DFT results

Experimentally, Ag2CdSiS4 (Pmn21) has a band gap of 2.56 eV (powder, diffuse reflectance). HSE predicts that Ag2CdSiS4 (Pmn21) has a computed electronic band gap of 2.20 eV.
r²SCAN predicts that Bi3AsTe6 (Pm) (spin-unpolarized) has a computed electronic band gap of 0.61 eV.
r²SCAN+rVV10 gives CrTeCl (Pmmn) a computed electronic band gap of 0.00 eV.
HSE predicts that Sr23PdNb4O32 (Cm) has a computed electronic band gap of 1.80 eV.